crystal	symmetry	case	functional	remark	result	experimental value
Ca<sub>2</sub>GeS<sub>4</sub>	Fddd, #70	-	LDA	-	reciprocal of the direction-averaged inverse hole effective mass 0.836 m_0	-
2H-tungsten diselenide	P6<sub>3</sub>/mmc, #194	Si on the W site, 1/8 substitution	HSE06+D3(BJ)	-	calculated largest energy gap near the Fermi level 0.624 eV; calculated HOMO-LUMO energy gap ΔE<sub>HL</sub> 0.000 eV	undoped WSe2 (layer-type, P63/mmc): band gap = 1.2 eV
Hf3Zn2	P4/mmm	-	PET-MAD-S 1.6 (machine-learned potential)	-	incompressibility 110 GPa	-
Mg3H4Si2O9	P31m	-	HSE06+D3	-	cell volume per atom 10 Å³/atom	volume = 9.95 Å³/atom (diffraction)
BrCl<sub>2</sub>Cs<sub>4</sub>H	P2/m, #10	Ba on the Cs site (next to 2 Br, 3 Cl and 1 H), 1/16 substitution	HSE06	-	calculated largest energy gap near the Fermi level 3.878 eV; calculated HOMO-LUMO energy gap ΔE<sub>HL</sub> 0.000 eV	-
Pb3CdSSe3	Cm	-	PBEsol	-	enthalpy of formation -0.5 eV per atom	-
rock-salt PbTe	Fm-3m	Li substituting for Pb, 1 in 16	PBEsol	-	energy of substitution -0.3 eV	-
(11-20)-oriented BaMgPdSr surface	R3m, #160	film thickness 9.1 Å	HSE06	-	calculated band gap 0.0 eV	-
(010)-oriented CrRh<sub>5</sub> surface	Cmmm, #65	film thickness 22.4 Å	r2SCAN+rVV10	-	net magnetization 0.2 μB/atom	-
AsSb4P	Cm	-	r2SCAN+D4	doubtful: it includes the strain energy of another functional's geometry	energy of mixing ΔE<sub>mix</sub> (reference states: AsP<sub>5</sub> and AsSb<sub>5</sub>, both in space group Cm) 21.40 meV atom⁻¹	-
Cu3AsSe4	I-42m	Cr substituting for As, 1 in 4	HISS	-	cell spin magnetic moment 1.687 μB; max. atomic spin moment m<sub>s</sub> 3.046 μB	-
C<sub>3</sub>Hf<sub>2</sub>Mo<sub>2</sub>	P-1, #2	neutral native Hf interstitial, 35 atoms/cell	PBEsol	-	density of states N(E) averaged over approximately E<sub>F</sub> ± 0.4 eV 0.387 states/eV per atom	-
BaCu2In	R-3m	neutral O interstitial, 32-atom cell	r2SCAN	-	largest host-atom relaxation distance 0.170 Å	-
(001)-oriented HfNi<sub>2</sub>Si surface	Pmma, #51	film thickness 6.0 Å	PBEsol	-	WF 4.2 eV	-
CsNaO<sub>3</sub>Ti	Cmcm, #63	P on the O site (6-fold site), 1/18 substitution	TM	-	cell spin magnetic moment 1 μB; max. atomic spin moment m<sub>s</sub> 0.343 μB	-
Al<sub>2</sub>As<sub>3</sub>Ga<sub>2</sub>P	Fmm2, #42	neutral native As interstitial, 40-atom simulation cell, with respect to the elemental phases	PBEsol	-	ΔE<sub>f</sub> 3.3 eV	-